[HSE] BaSn3O4 (P-62c), Sr substituting for Ba, 25% Sr: lattice constant a = 7.662 Å, lattice constant c = 6.054 Å, mean distance from the doped site to its 8 nearest neighbours = 2.807 Å, change in volume per atom = -1.544 %
[HISS] Ga2BN2P (1 0 0) surface (Imm2), film 4.8 angstroms in thickness: theoretical smallest direct gap = 2.149 eV
[GGA-PBEsol] Sr3Pd2Ge4 (C2/m): lowest optical phonon at the zone centre (negative if imaginary) = 61.50 cm⁻¹
[HSE] Sr2TeH2 (1 0 0) surface (I4/mmm), film 8.2 angstroms in thickness: electron affinity = 1.59 eV
[HISS] Mg2Ga2S2Se3 (P-3m1), ultrathin sheet, layer count 2: electron affinity = 3.53 eV
[rMGGAC] β-H2CoO2, ultrathin sheet, thickness 1 layer: spin polarisation near the Fermi level = -100 %, largest spin moment on one atom = 2.763 μB
[r²SCAN+D3(BJ)] Hf3PtSe8 (C2/m), ultrathin sheet, thickness 1 layer: electron affinity = 4.79 eV
[optB88-vdW] Hf2AlB6 (10-10) surface (P6/mmm), film 13.9 angstroms in thickness: density of states within about 0.2 eV of the Fermi level = 0.288 states/eV per atom
[HSE12] Ta2Mn2NbNi (C2/m): theoretical band gap = 0.00 eV
[optB88-vdW] Ti3Cu4Al (Pmm2), Zn_Al center, substitution level 1/4: density of states within about 0.4 eV of the Fermi level = 0.713 states/eV per atom
[r²SCAN] monoclinic ZrO2 (P21/c), Ce substituting for Zr, 1 in 8: theoretical widest gap near the Fermi level = 2.327 eV, theoretical gap between filled and empty levels = 2.327 eV; vs measured: undoped ZrO2 (P21/c): band gap = 5.5 eV
[r²SCAN+SOC] MoRh2 (0 0 1) surface (Pnma), film 16.4 angstroms in thickness: theoretical band gap = 0.00 eV; vs measured: bulk MoRh2 (ε, hexagonal, P63/mmc): band gap = 0 eV (a metal, no gap)
[GGA-PBEsol] CuMn2Se4 (Fd-3m), neutral Se_Cu center, 28-atom cell, μi = μi(pure element): formation energy = 1.95 eV
[GGA-PBEsol] MgCuO2 (Cmme): density of states within about 0.4 eV of the Fermi level = 0.269 states/eV per atom
[mBEEF] KCu2NbSe4 (Pm), Ni substituting for Cu (site 2 of 2), 1 in 8: theoretical widest gap near the Fermi level = 0.930 eV, theoretical gap between filled and empty levels = 0.930 eV
[SevenNet-l3i5 (machine-learned potential)] Pb3S2Se (C2/c), Sb_Se center, substitution level 1/6: substitution energy = 1.45 eV
[HISS] SrSnS2 (Pmn21): mean electron effective mass = 0.21 m_e
[GGA-PBEsol] YZnRhGe2 (1 0 0) surface (I-4m2), film 6.0 angstroms in thickness (remark: doubtful): density of states within about 0.2 eV of the Fermi level = 0.575 states/eV per atom
[GGA-PBEsol] La2Rh2Au (Cmmm), (110) surface, 3.8 Å film: surface energy = 1.15 J/m2
[HSE12s] Ti2SnN (11-20) surface (R3m), film 7.7 angstroms in thickness: work function = 3.60 eV
[HSE] Hf4InC2Sb, (11-20)-oriented slab, roughly 8 angstroms thick, using the ordered phase's crystallographic axes: density of states within about 0.2 eV of the Fermi level = 0.400 states/eV per atom
[r²SCAN] Co3Ag2Cu3 (Cm), neutral V_Cu center (next to 3 Ag, 5 Co and 4 Cu), supercell size: 24 atoms: density of states within about 0.4 eV of the Fermi level = 0.572 states/eV per atom, spin polarisation near the Fermi level = -51.44 %, net spin moment of the cell = 17.11 μB, largest spin moment on one atom = 1.986 μB
[HSE] Ni8Sb (I4/mmm) (remark: doubtful: it includes the strain energy of another functional's geometry): formation energy = -0.08 eV/atom
[GGA-PBEsol] Y2PdAs2 (P63mc): density of states within about 0.2 eV of the Fermi level = 0.208 states/eV per atom, shear modulus (Hill average) = 47.06 GPa, Young's modulus (Hill average) = 121.5 GPa, elastic constant C11 = 178.6 GPa, elastic constant C12 = 93.01 GPa, elastic constant C13 = 66.47 GPa
[r²SCAN] Hf8C3N4 (C2/m), Sn substituting for Hf (next to 1 C and 4 N), 1 in 16: lattice constant a = 9.172 Å, lattice constant b = 9.221 Å, lattice constant c = 6.454 Å, change in volume per atom = 1.381 %
[r²SCAN+SOC] Pb4CdS5 (0 0 1) surface (I4/m), film 8.8 angstroms in thickness: surface energy = 0.26 J/m2
[HSE] Ba4Mg5Y, (110) film, about 12 Å thick (on the ordered crystal's own axes), with Sr for the outermost Ba: theoretical band gap = 0.00 eV
[HSE] AsSeCl, neutral Se_Cl center in a sheet, supercell size: 36 atoms: theoretical widest gap near the Fermi level = 1.823 eV, theoretical gap between filled and empty levels = 0.000 eV
[vdW-DF-cx] BaHOCl (Pnma), (010) surface, 4.8 Å film (remark: doubtful: it includes the strain energy of another functional's geometry): surface energy = 0.38 J/m2
[GGA-PBEsol] CdGeN2, (010)-oriented slab, film thickness ~14 Å, plane indexed on the ordered lattice, Mg replacing the outermost Cd atoms: electron affinity = 4.43 eV
[r²SCAN] V2W (10-10) surface (P63/mmc), film 12.7 angstroms in thickness: work function = 4.54 eV
[GGA-PBEsol] VRu3Si2 (1 1 0) surface (P4/mmm), film 8.2 angstroms in thickness: net magnetic moment = 0.00 μB/atom